First-principles data

We ran DFT (r2SCAN) on TaNi3Al2 (space group P4/mmm, no. 123) and found that its lattice constant a is 2.835 angstrom, its cell length c is 9.308 angstrom, its density is 9.120 g cm⁻³, its average nearest-neighbour interatomic distance is 2.489 angstrom and its mean interatomic distance between aluminum and its 8 nearest neighbouring atoms is 2.456 angstrom.

Experiment gives Mn2CoGa (F-43m) a = 5.877 Å (polycrystal, powder XRD). We ran DFT (r2SCAN) on Mn2CoGa (space group F-43m, no. 216) (remark: doubtful: the run may have ended in a false, metastable or unconverged electronic or spin state) and found that its lattice constant a is 5.896 angstrom, its density is 7.730 g cm⁻³, its average nearest-neighbour interatomic distance is 2.553 angstrom and its mean interatomic distance between manganese and its 8 nearest neighbouring atoms is 2.553 angstrom.

When ordered AgZnIn0.5Ga0.5 (space group Pm, no. 6) is calculated with DFT (r2SCAN) (remark: doubtful: the k-mesh, or the interpolation on it, may be too coarse), the lattice constant a is 5.497 angstrom and the lattice parameter b is 2.931 angstrom.

Measurements on MgTe (wurtzite, P63mc) find a density of 3.85 g/cm³. When NiAs-type MgTe (space group P63/mmc) is calculated with DFT (r2SCAN), the lattice constant a is 4.208 angstrom, the cell length c is 6.865 angstrom, the density is 4.792 g cm⁻³, the average nearest-neighbour interatomic distance is 2.975 angstrom and the mean interatomic distance between magnesium and its 6 nearest neighbouring atoms is 2.975 angstrom.

We ran DFT (r2SCAN) on TaAg (space group Cmme, no. 67) and found that its lattice constant a is 3.554 angstrom, its lattice parameter b is 4.379 angstrom, its cell length c is 9.058 angstrom, its density is 13.61 g cm⁻³, its average nearest-neighbour interatomic distance is 2.820 angstrom and its mean interatomic distance between tantalum and its 14 nearest neighbouring atoms is 3.032 angstrom.

In experiments on PdTe2 (P-3m1), a = 4.04 Å (CdI2 type) and the density is 8.33 g/cm³ (Cd(OH)2 (C6) type, single crystal, pycnometry). We ran r²SCAN+D3(BJ) on PdTe2 (palladium ditelluride) (space group P-3m1, no. 164) and found that its lattice constant a is 4.047 angstrom, its cell length c is 5.149 angstrom, its density is 8.223 g cm⁻³, its average nearest-neighbour interatomic distance is 2.710 angstrom and its mean interatomic distance between tellurium and its 3 nearest neighbouring atoms is 2.710 angstrom.

We ran hybrid DFT (HSE06) on Sc3InS6 (space group R3) and found that its lattice constant a is 6.494 angstrom, its cell length c is 17.57 angstrom, its density is 3.432 g cm⁻³, its average nearest-neighbour interatomic distance is 2.553 angstrom and its mean interatomic distance between sulfur and its 4 nearest neighbouring atoms is 2.598 angstrom.

We ran DFT (r2SCAN) on VGeO2 (space group R-3m, no. 166) and found that its lattice constant a is 2.942 angstrom, its cell length c is 19.29 angstrom, its density is 5.358 g cm⁻³, its average nearest-neighbour interatomic distance is 2.041 angstrom and its mean interatomic distance between germanium and its 2 nearest neighbouring atoms is 2.155 angstrom.

Measurements on YbPtSb (F-43m) find a = 6.47 Å (half-Heusler MgAgAs type, X-ray diffraction). When YbPtSb (space group F-43m) is calculated with DFT (r2SCAN), the lattice constant a is 6.571 angstrom, the density is 11.47 g cm⁻³, the average nearest-neighbour interatomic distance is 2.846 angstrom and the mean interatomic distance between platinum and its 8 nearest neighbouring atoms is 2.846 angstrom.

We ran DFT (r2SCAN) on NbVMoAl (space group Ama2, no. 40) and found that its lattice constant a is 4.969 angstrom, its lattice parameter b is 6.978 angstrom, its cell length c is 7.144 angstrom, its density is 7.153 g cm⁻³, its average nearest-neighbour interatomic distance is 2.546 angstrom and its mean interatomic distance between molybdenum and its 14 nearest neighbouring atoms is 2.896 angstrom.

When CrCu3 (space group Pm-3m, no. 221) is calculated with DFT (PBEsol) (remark: not the ground state), the lattice constant a is 3.652 angstrom, the density is 8.274 g cm⁻³, the average nearest-neighbour interatomic distance is 2.582 angstrom and the mean interatomic distance between chromium and its 12 nearest neighbouring atoms is 2.582 angstrom.

We ran DFT (PBEsol) on Gd2NiZn3 (space group Pmm2) and found that its lattice constant a is 3.471 angstrom, its lattice parameter b is 4.343 angstrom, its cell length c is 7.510 angstrom, its density is 8.351 g cm⁻³, its average nearest-neighbour interatomic distance is 2.636 angstrom and its mean interatomic distance between gadolinium and its 14 nearest neighbouring atoms is 3.111 angstrom.